Computed values

monoclinic AlNbO₄, under uniaxial strain of +3% in the [010] direction by PBEsol => static dielectric constant κ 16; vs experiment: unstrained AlNbO4 (C2/m): static permittivity = 12 (ceramic, at microwave frequency)
tetragonal TiZrSn₂Bi₂ (P4mm) by PET-MAD-S 1.6 (machine-learned potential) => E_form -0.3 eV per atom
L10 NiPd (P4/mmm) by HISS (remark: doubtful: it relaxed to a cell whose proportions differ from the given one's by over 8%) => volume 14 Å³ per atom
monoclinic Sr₂SbAs₅ (Cm) by vdW-DF2 => E_form -0.6 eV per atom
monoclinic Ta₂Nb₂Pt (Cm) by HSE06 => density of states within about 0.4 eV of the Fermi energy 0.622 states/eV per atom, highest Γ-point phonon frequency of the simulation cell 242.7 cm-1
cubic Cu₃Sn (Pm-3m) by PBEsol => incompressibility 129 GPa; vs experiment: Cu3Sn (Pmmn): bulk modulus = 113.8 GPa (ultrasonic pulse-echo)
monoclinic AlBN₂ (Pc), under uniaxial strain of +1.5% in the [001] direction by r²SCAN+rVV10 => volume 9 Å³ per atom
cubic MgZrRhIn (F-43m) by LDA (remark: without LO-TO splitting) => maximum zone-center phonon frequency (no LO-TO splitting) 259 cm-1
In4NSb2As (Pm) by r2SCAN => volumetric mass density 5.987 g/cm3, average nearest-neighbor distance 2.459 Å, unit-cell parameter a 5.953 Å, b lattice parameter 4.245 Å, c lattice constant 8.689 Å, conventional unit-cell parameter β 90.27 degrees
hexagonal CoTe (P6₃/mmc) by rev-vdW-DF2 => density of states within about 0.4 eV of the Fermi energy 0.884 states/eV per atom
Cd3BeS3Te (P3m1) by PBEsol (remark: without LO-TO splitting) => maximum zone-center phonon frequency (no LO-TO splitting) 590 cm-1
monoclinic K₄PdPtS₄ (Cm) by HSE06 => computed band gap Eg 2.0 eV
orthorhombic Sc₂Co₂Al (Immm) by r2SCAN => lowest zone-center optical phonon frequency (negative if imaginary) 138.8 cm-1
orthorhombic TaAgAl (Imma) by HSE06 => density of states within about 0.2 eV of the Fermi energy 0.403 states/eV per atom
orthorhombic CsRbO₂ (Imm2) by HSE06 => computed band gap Eg 3.1 eV
orthorhombic Sc₂NiIr (Cmmm) by r²SCAN+rVV10 => density of states within about 0.4 eV of the Fermi energy 0.491 states/eV per atom
CuAuCdGeTe4 (I-4) by SCAN+rVV10 => E_form -0.2 eV per atom
monoclinic Sn₂S₃ (C2/m) by r²SCAN+D3(BJ) => density of states within about 0.4 eV of the Fermi energy 0.309 states/eV per atom, highest Γ-point phonon frequency of the simulation cell 298.5 cm-1
Al4P3As (Pmm2) by PBEsol+D3 (remark: doubtful) => hole eff. mass (directional harmonic avg.) 0.326 m_0
orthorhombic La₂PdPt (Amm2), in the unit cell of La₂PdCu by r2SCAN => density of states within about 0.2 eV of the Fermi energy 0.728 states/eV per atom, average Fermi velocity 5.232 10⁵ m/s, unscreened plasma energy averaged over polarisation directions 4.950 eV, mean ρ0 × λ over crystal directions 12.05 10⁻¹⁶ Ω m²
scheelite-type YVO₄ by AM05 => volume 12 Å³ per atom; vs experiment: YVO4 (I41/amd): volume = 13.28 Å³/atom (diffraction)
L12 TiIr₃, +1% (001) biaxial strain by LDA => density of states within about 0.2 eV of the Fermi energy 0.652 states/eV per atom, average Fermi velocity 5.068 10⁵ m/s, energy relative to the unstrained structure 4.062 meV/atom, direction-averaged in-plane stress σip (positive for tension) 4.664 GPa
MgZrTeO6 (P312), +3% biaxial strain in the (11-20) plane, other dimensions held by r2SCAN => energy relative to the unstrained structure 15.74 meV/atom, direction-averaged in-plane stress σip (positive for tension) 6.245 GPa
Ga3B2As5 (I-4m2) by optB88-vdW (remark: doubtful: it includes the strain energy of another functional's geometry) => E_form 0.0 eV per atom
Cs2Bi2O5 (P1), -2.25% uniaxial strain along [100], other dimensions held by r2SCAN (remark: doubtful: this method may have relaxed the cell to another structure than the given one) => static dielectric constant κ 10
ZrIrZnIn (F-43m), +2% uniaxial strain along [110] by optB88-vdW => density of states within about 0.2 eV of the Fermi energy 0.268 states/eV per atom, average Fermi velocity 2.598 10⁵ m/s, energy relative to the unstrained structure 0.466 meV/atom, tension-positive uniaxial stress 0.691 GPa
tetragonal BaZnAsF (P4/nmm) by PBEsol => c11 115.1 GPa, c12 25.79 GPa, c13 38.93 GPa, c33 74.10 GPa, Poisson's ratio from the Hill-averaged bulk and shear moduli 0.323
orthorhombic LaMoN₃ (Pmc2₁), +1.6% uniaxial deformation along [010], cell otherwise fixed by PBEsol (remark: doubtful) => direction-averaged optical dielectric constant 14.59, n_avg (long-wavelength limit, mean over directions) 3.820
trigonal ZnHgTe₂ (P3m1), +3% (11-20) biaxial strain by PBEsol => energy relative to the unstrained structure 13.04 meV/atom, direction-averaged in-plane stress σip (positive for tension) 2.235 GPa
orthorhombic Nb₂Sn (Cmmm), in the unit cell of Hf₂Sn by r2SCAN => density of states within about 0.2 eV of the Fermi energy 0.627 states/eV per atom
Ti (P6/mmm), +0.75% uniaxial strain along [0001] by MEAM (force field) => volume 18 Å³ per atom; vs experiment: unstrained Ti (P63/mmc): volume = 17.64 Å³/atom (diffraction)
monoclinic NiPt₂Au₉ (C2/m), +1.5% (001) biaxial strain by r2SCAN => lowest zone-center optical phonon frequency (negative if imaginary) 43.09 cm-1